Task: estimate the r²SCAN result for SnGaAg₆ in P4/mmm.
Answer: enthalpy of formation 0.04 eV atom⁻¹

Task: estimate the r2SCAN+rVV10 result for HgCuCsCl₄ in P2₁/m.
Answer: enthalpy of formation -1.24 eV atom⁻¹

Q: What does r²SCAN give for PtIr₃Zr₂Si₄ in P4̄m2?
A: The enthalpy of formation is -0.99 eV atom⁻¹.

In experiments on BaMoO4 (I41/a), the formation enthalpy is -1547 kJ/mol (powder, 298.15 K, solution calorimetry).
Q: What does r²SCAN give for BaMoO4 in P21/m?
A: The enthalpy of formation is -2.71 eV atom⁻¹.

Q: What does r²SCAN give for MgYCa in P4/nmm?
A: The enthalpy of formation is -0.05 eV atom⁻¹.

Q: What does r²SCAN give for BiAg₅Y₆ in Immm?
A: The enthalpy of formation is -0.40 eV atom⁻¹.

Task: estimate the r2SCAN+U+rVV10 result for Mn₃Rb₄Cl₁₀ in I4/mmm.
Answer: enthalpy of formation -1.98 eV atom⁻¹

Task: estimate the r²SCAN result for Ni₄Ta₃Si₄ in Immm.
Answer: enthalpy of formation -0.60 eV atom⁻¹

Q: What does r2SCAN+U give for SnFeLi₂O₄ in C2/c?
A: The enthalpy of formation is -1.93 eV atom⁻¹.

Q: What does r²SCAN give for Sn₂Rh₇Sr₃ in R3̄m?
A: The enthalpy of formation is -0.42 eV atom⁻¹.

Q: What does r²SCAN give for Al₂Ga₄Ca in Cmcm?
A: The enthalpy of formation is -0.26 eV atom⁻¹.

Task: estimate the r²SCAN result for CrZn₄Se₅ in Cm.
Answer: enthalpy of formation -0.75 eV atom⁻¹

Q: What does r²SCAN give for Sr2Ca3Ga2 in C2/m?
A: The enthalpy of formation is -0.29 eV atom⁻¹.

Q: What does r²SCAN give for Al₃CuRh₄ in R3̄m?
A: The enthalpy of formation is -0.92 eV atom⁻¹.

Q: What does r²SCAN give for Pd₃NiAs₈ in R3̄?
A: The enthalpy of formation is -0.32 eV atom⁻¹.

Task: estimate the r2SCAN+rVV10 result for C₁₁H₁₂N₂O₄S in P1̄.
Answer: enthalpy of formation -0.25 eV atom⁻¹

Task: estimate the r2SCAN+rVV10 result for NaH₂SeI in Pmma.
Answer: enthalpy of formation -0.56 eV atom⁻¹

Q: What does r2SCAN+rVV10 give for C16H13N3O5 in P21?
A: The enthalpy of formation is -0.04 eV atom⁻¹.

Task: estimate the r2SCAN+rVV10 result for MgNaSbTe₃ in P2₁/m.
Answer: enthalpy of formation -0.64 eV atom⁻¹

Q: What does r²SCAN give for Au₂Mg₈Ge in Immm?
A: The enthalpy of formation is -0.33 eV atom⁻¹.

Task: estimate the r²SCAN result for Pt₂IrCa₈ in Cm.
Answer: enthalpy of formation -0.51 eV atom⁻¹

Task: estimate the r²SCAN result for Pt₃Mg₂Ge in R3̄m.
Answer: enthalpy of formation -0.74 eV atom⁻¹

Task: estimate the r2SCAN+rVV10 result for Sn₄CaSe₅ in Immm.
Answer: enthalpy of formation -0.80 eV atom⁻¹

Q: What does r²SCAN give for Ir₂TiZr₂ in Immm?
A: The enthalpy of formation is -0.83 eV atom⁻¹.